compound  symmetry  system  theory  remark  result  measured
Cu1 K1 Te1  P-6m2  neutral Cu-site vacancy, 24-atom cell, from the pure elements  r²SCAN+rVV10  -  formation energy 0.0 eV  -
B3PAsSb  Cm  neutral P-on-As antisite, 36-atom cell  DFT (r2SCAN)  -  mean outward shift of the defect site's first shell of neighbours -0.078 Å; largest shift of a host atom 0.082 Å  -
Au2 Gd1 Si2(100)  I4/mmm  4.2 Å film  PBEsol+SOC  -  density of states within about 0.2 eV of the Fermi level 0.632 states/eV per atom; largest spin moment on one atom 6.713 μB; largest orbital moment on one atom, in size 0.123 μB  -
barium hexafluorosilicate(11-20)  R-3m  14.4 Å film  HSEsol+SOC  -  theoretical band gap 9.3 eV  -
Cr1 Ge2 Li1 O6  C2/c  -  DFT-PBEsol  -  largest spin moment on one atom 2.433 μB  Cr1 Ge2 Li1 O6 (monoclinic pyroxene, low-temperature, P21/c): ordered moment = 2.33 μB (powder, for Cr, neutron diffraction)
Ta3MoAs4P4  Cm  -  optB88-vdW  -  density of states within about 0.4 eV of the Fermi level 0.300 states/eV per atom  -
Mo4 Si3 Ta1  C2/c  neutral Ta-site vacancy, 32-atom cell, from the pure elements  mBEEF  doubtful: it includes the strain energy of another functional's geometry  formation energy 1.8 eV  -
Hf1 In2  I41/amd  -  DFT (r2SCAN)  -  lattice constant a 4.389 Å; lattice constant c 27.07 Å; density 10.40 g/cm³; mean distance to the nearest neighbour 3.020 Å; shortest distance between two atoms 2.984 Å  -
ordered Hf0.75Zr0.25Re2  P3m1  -  DFT (r2SCAN)  -  density 17.11 g/cm³; mean distance to the nearest neighbour 2.731 Å; lattice constant a 5.250 Å; lattice constant c 8.604 Å; mean distance from Hf to its 16 nearest neighbours 3.111 Å; mean distance from Zr to its 16 nearest neighbours 3.115 Å  -
Cu1 N2 P1  I-42d  -  PBE0  -  theoretical widest gap near the Fermi level 4.086 eV; theoretical gap between filled and empty levels 4.086 eV  -
Cd1 Se5 Sn4  I4/m  -  hybrid DFT (HSE06)  -  volume 27 Å³/atom  -
Nb6 Ta1  I4/mmm  neutral Ta-on-Nb antisite defect (site 2 of 3), 35-atom cell, Ta-rich  PET-OMat-S (machine-learned potential)  -  formation energy 0.0 eV  -
Cd1 Mg1 Te4 Zn2(11-20)  P3m1  11.0 Å film  hybrid DFT (HSE06)  -  theoretical band gap 2.7 eV  -
L12 Pt3In  Pm-3m  (111) surface, 4.6 Å film  DFT-PBEsol  -  work function 5.0 eV  -
LaIn2BiSe4  P2/m  -  DFT (r2SCAN)  -  lattice constant a 7.487 Å; lattice constant b 4.327 Å; lattice constant c 7.964 Å  -
Ga6 In1 N7  R3  neutral N interstitial, 28-atom cell  WC  -  theoretical widest gap near the Fermi level 0.985 eV; theoretical gap between filled and empty levels 0.072 eV  -
Au2 F8 Sn1  -  Hg on the Au site in a sheet, 1 in 6  HSE12s  -  ionization energy 9.9 eV  -
Ga1 Mn1 Rh2(110)  Fm-3m  4.2 Å film  DFT (LDA)  -  work function 4.8 eV  -
Co1 Mn3  -  thin (0001)-oriented layer, about 8 Å thick, with Ru for the outermost Co  DFT (r2SCAN)  -  density of states within about 0.2 eV of the Fermi level 0.906 states/eV per atom  -
C8 Hf2 Nb3 Ta3  C2/m  -  HSE12  -  density of states within about 0.4 eV of the Fermi level 0.252 states/eV per atom  -
ordered NbW0.2Mo0.8(101)  P4/mmm  12.5 Å film  PET-OMAD-S (machine-learned potential)  -  surface energy 3.2 J/m2  -
Co1 Fe7  Fmmm  -  DFT (r2SCAN)  doubtful: it relaxed to a cell whose proportions differ from the given one's by over 8%  density of states within about 0.2 eV of the Fermi level 0.587 states/eV per atom; spin polarisation near the Fermi level -54.97 %; largest spin moment on one atom 2.895 μB  -
Li6 S2 Se1  C2/m  P on the S site, 1 in 8  DFT (LDA)  -  net spin moment of the cell 1 μB; largest spin moment on one atom 0.517 μB  -
Al1 O9 Sr3 Ti2  P-3m1  neutral Ti-site vacancy, 45-atom cell, from the pure elements  hybrid DFT (HSE06)  doubtful: it includes the strain energy of another functional's geometry  formation energy 19.3 eV  -